First-principles data

Ta2Ti2GeSi [P4mm, no. 99]; PBEsol (remark: without LO-TO splitting); top zone-centre optical mode: 416 cm-1
Ti6IrBi [Pm-3, no. 200]; HSE06; frequency of the lowest Γ-point optical mode (negative values denote imaginary frequencies): 98.44 cm-1
CoIn2SnBi [P3m1]; PBEsol; frequency of the lowest Γ-point optical mode (negative values denote imaginary frequencies): 57.06 cm-1
Sn2O3 (ditin trioxide) [P2_1/c, no. 14], (001) in-plane biaxial strain of -0.75%; PBEsol; elastic strain energy: 0.993 meV/atom; mean in-plane stress (negative in compression): -1.526 GPa
orthorhombic calcium metagermanate perovskite, (100) in-plane biaxial strain of -1.5%; r2SCAN+D3(BJ) (remark: without LO-TO splitting); top zone-centre optical mode: 829 cm-1
Ag5Cu3 [P4/mmm, no. 123], uniaxial strain ε = +0.75% along [110]; PET-OMat-S (machine-learned potential); frequency of the lowest Γ-point optical mode (negative values denote imaginary frequencies): 46.54 cm-1
SrZnO2 (strontium zincate) [R-3m, no. 166], (0001) in-plane biaxial strain of -2.4%; SevenNet-0 (machine-learned potential); mean atomic volume: 19.0 Å³ per atom; vs experiment: unstrained SrZnO2 (Pnma): volume 13.90 Å³/atom (diffraction)
ZrPdNiGa [F-43m, no. 216]; PBEsol; calculated band gap: 0.00 eV
K2Li2ThO4 [C2/m, no. 12]; PBEsol (remark: doubtful); hole eff. mass (directional harmonic avg.): 4.376 m0
In3GaAl2N6 [P3m1]; r2SCAN+D3(BJ)-ATM; mean atomic volume: 13.0 Å³ per atom
Bi2O2Te (bismuth oxytelluride) [I4/mmm, no. 139]; TM; mean atomic volume: 20.0 Å³ per atom
Co5NiPt3 [P31m, no. 157]; PBEsol; mean atomic volume: 12.3 Å³ per atom
Ti3Si5C8 [P3m1, no. 156]; PET-MAD-S 1.6 (machine-learned potential) (remark: without LO-TO splitting); top zone-centre optical mode: 876 cm-1
Tl3TeBr [C2/m, no. 12], (100) in-plane biaxial strain of +1.5%; PBEsol; elastic strain energy: 0.821 meV/atom; mean in-plane stress (negative in compression): 0.229 GPa
Rb2SrCdAs2 [P-4m2, no. 115]; PBEsol+SOC; electron effective mass: 0.09 m0
Zr2AgIn [Pmm2, no. 25]; PET-MAD-S 1.6 (machine-learned potential); frequency of the lowest Γ-point optical mode (negative values denote imaginary frequencies): 55.28 cm-1
Na2HOCl [P4mm, no. 99]; GW (G0W0@HSE06); calculated band gap: 7.74 eV
MgSe (magnesium selenide) [P4_2/mnm, no. 136], (100) in-plane biaxial strain of +0.8%; r2SCAN; ε_s: 6.6
AlNbO4 (aluminium niobate) [I4_1md, no. 109]; r2SCAN; mass density: 4.940 g/cc; mean nearest-neighbor separation: 1.895 Å; unit-cell parameter a: 6.463 Å; length of lattice vector c: 5.918 Å; minimum pair distance r_min around Al sites: 1.873 Å
SrRh2Sn2 [I4/mmm], on the lattice of SrAg2Sn2; r2SCAN; mean nearest-neighbor separation: 2.872 Å; average of the 4 shortest interatomic distances from the Rh site: 2.660 Å
WTiC2 [R-3m]; PBEsol+DMFT; largest long-lived d-shell local moment in the paramagnetic state: 0.012 μB; max. instantaneous d moment: 1.504 μB; quasiparticle mass enhancement factor m*/m_b: 1.029
RbSnSb [P3m1, no. 156]; M06-SX; calculated E_g (direct): 0.531 eV
Pb2In2O5 [P4/mmm, no. 123]; HSE06; calculated E_g (direct): 1.919 eV
LaPdCo4 [Cmmm, no. 65]; MACE-MPA-0 (machine-learned potential); frequency of the lowest Γ-point optical mode (negative values denote imaginary frequencies): 76.17 cm-1
NaLuO2 [P6_3/mmc, no. 194]; HSE06; calculated band gap: 5.27 eV
TaMnPt2 [Fmmm, no. 69]; r2SCAN; net magnetic moment μ: 0.79 μB per atom
Ag2SiS3 [C2/c, no. 15]; LDA (remark: doubtful: it includes the strain energy of another functional's geometry); formation energy: -0.34 eV per atom
ZrSn2S2Se4 [P-3m1]; optB88-vdW; formation energy: -0.72 eV per atom
SrAg2Ga [R-3m, no. 166]; r2SCAN; mean atomic volume: 24.4 Å³ per atom
Ba2Ir2AgRhB4 [C222]; PET-OMat-S (machine-learned potential); compression modulus: 88 GPa
Pb3ZnS2Se2 [R3m, no. 160]; r2SCAN; frequency of the lowest Γ-point optical mode (negative values denote imaginary frequencies): -30.15 cm-1
Y2RuCo3 [R-3m], on the lattice of Sc2RuCo3; WC; density of states N(E) averaged over approximately E_F ± 0.2 eV: 1.123 states/eV per atom; DOS spin polarization near E_F: -23.22 %; largest local magnetic moment (spin contribution): 0.515 μB